FeCo5 in P-3m1 was studied in r2SCAN, where its largest atomic moment equals 2.97 μB, its magnetisation equals 2.17 T, its size of the spin polarisation at Fermi level equals 66 % and its lead of parallel spins over the best other order equals 189 meV per magnetic atom. Within r2SCAN+U, Ca2VO3 in C2/m is found to have a largest atomic moment of 2.25 μB, a magnetisation of 0.00 T and a lead of parallel spins over the best other order of -89 meV per magnetic atom. BaCuO2 in P4/mmm was studied in r2SCAN, where its largest atomic moment equals 0.44 μB, its magnetisation equals 0.00 T, its size of the spin polarisation at Fermi level equals 0.00 % and its lead of parallel spins over the best other order equals -20 meV per magnetic atom. Within r2SCAN, RuO2 in P4_2/mnm is found to have a largest atomic moment of 0.75 μB, a magnetisation of 0.00 T, a size of the spin polarisation at Fermi level of 0.00 % and a lead of parallel spins over the best other order of -30 meV per magnetic atom. La4ON2 in R-3m was studied in r2SCAN (remark: the magnetic order is undecided), where its largest atomic moment equals 0.10 μB, its magnetisation equals 0.07 T and its size of the spin polarisation at Fermi level equals 26 %. Within r2SCAN, Ti3Co4Cu in R-3m is found to have a largest atomic moment of 1.19 μB, a magnetisation of 0.00 T, a size of the spin polarisation at Fermi level of 0.00 % and a lead of parallel spins over the best other order of -27 meV per magnetic atom. Within r2SCAN, Gd3MgO in Pm-3m is found to have a largest atomic moment of 7.09 μB, a magnetisation of 0.00 T, a size of the spin polarisation at Fermi level of 0.00 % and a lead of parallel spins over the best other order of -37 meV per magnetic atom. Within r2SCAN+U, SrCoRuO5 in C2/c is found to have a largest atomic moment of 2.71 μB, a magnetisation of 0.11 T and a lead of parallel spins over the best other order of -254 meV per magnetic atom. Ta2Co6B in Fm-3m was studied in r2SCAN (remark: the magnetic order is undecided), where its largest atomic moment equals 0.59 μB, its magnetisation equals 0.00 T, its size of the spin polarisation at Fermi level equals 0.00 % and its lead of parallel spins over the best other order equals -3 meV per magnetic atom. Within r2SCAN, YZrSb in I4/mmm (remark: the magnetic order is undecided) is found to have a largest atomic moment of 0.08 μB, a magnetisation of 0.05 T, a size of the spin polarisation at Fermi level of 23 % and a lead of parallel spins over the best other order of 0.0 meV per magnetic atom. Within r2SCAN, ScVP in Pnma (remark: the magnetic order is undecided) is found to have a largest atomic moment of 0.35 μB, a magnetisation of 0.00 T, a size of the spin polarisation at Fermi level of 0.00 % and a lead of parallel spins over the best other order of 0.0 meV per magnetic atom. GdCrO3 in Pnma was studied in r2SCAN (remark: the magnetic order is undecided), where its largest atomic moment equals 6.85 μB, its magnetisation equals 0.00 T and its lead of parallel spins over the best other order equals -31 meV per magnetic atom. NbVCo in Cmcm was studied in r2SCAN (remark: the magnetic order is undecided), where its largest atomic moment equals 0.48 μB, its magnetisation equals 0.00 T, its size of the spin polarisation at Fermi level equals 0.00 % and its lead of parallel spins over the best other order equals -1 meV per magnetic atom. Within r2SCAN+U, CuNiMnO4 in P4_122 is found to have a largest atomic moment of 2.66 μB, a magnetisation of 0.66 T and a lead of parallel spins over the best other order of 4 meV per magnetic atom. NaCrP2S6 in P2_1/c was studied in r2SCAN, where its largest atomic moment equals 2.70 μB, its magnetisation equals 0.00 T and its lead of parallel spins over the best other order equals -20 meV per magnetic atom. In experiments on Co (Fm-3m), the saturation magnetisation is 1.759 T (γ). In experiments on Co (cubic close-packed (fcc), nanocrystalline, Fm-3m), the ordered moment is 1.8 μB (film, 21.6 nm, for Co, 300 K, SQUID magnetometry). Within r2SCAN+rVV10, Co in Fm-3m is found to have a largest atomic moment of 1.94 μB, a magnetisation of 2.00 T, a size of the spin polarisation at Fermi level of 59 % and a lead of parallel spins over the best other order of 269 meV per magnetic atom. Within r2SCAN, PuNi2Ge2 in P4/nmm is found to have a largest atomic moment of 4.84 μB, a magnetisation of 0.00 T, a size of the spin polarisation at Fermi level of 0.00 % and a lead of parallel spins over the best other order of -39 meV per magnetic atom. Within r2SCAN, V2SiO5 in I41/amd is found to have a largest atomic moment of 1.43 μB, a magnetisation of 0.00 T and a lead of parallel spins over the best other order of -73 meV per magnetic atom. Y6Se2S3 in R-3m was studied in r2SCAN+rVV10 (remark: the magnetic order is undecided), where its largest atomic moment equals 0.19 μB, its magnetisation equals 0.05 T, its size of the spin polarisation at Fermi level equals 17 % and its lead of parallel spins over the best other order equals 2 meV per magnetic atom. Within r2SCAN+U, Mn3Fe4V6O24 in P-1 is found to have a largest atomic moment of 4.14 μB, a magnetisation of 0.00 T and a lead of parallel spins over the best other order of -25 meV per magnetic atom. Gd2CoSn6 in Cmmm was studied in r2SCAN, where its largest atomic moment equals 7.16 μB, its magnetisation equals 0.00 T, its size of the spin polarisation at Fermi level equals 0.00 % and its lead of parallel spins over the best other order equals -9 meV per magnetic atom. Cr3Mn8Si8 in Pnma was studied in r2SCAN, where its largest atomic moment equals 3.09 μB, its magnetisation equals 0.00 T, its size of the spin polarisation at Fermi level equals 0.00 % and its lead of parallel spins over the best other order equals -11 meV per magnetic atom. Within r2SCAN, ordered Zr0.5Ti1.5Ge in I4mm is found to have a largest atomic moment of 0.72 μB, a magnetisation of 0.00 T, a size of the spin polarisation at Fermi level of 0.00 % and a lead of parallel spins over the best other order of -9 meV per magnetic atom. Within r2SCAN, CrNi6Ga in P4/mmm is found to have a largest atomic moment of 2.31 μB, a magnetisation of 0.18 T, a size of the spin polarisation at Fermi level of 79 % and a lead of parallel spins over the best other order of 9 meV per magnetic atom.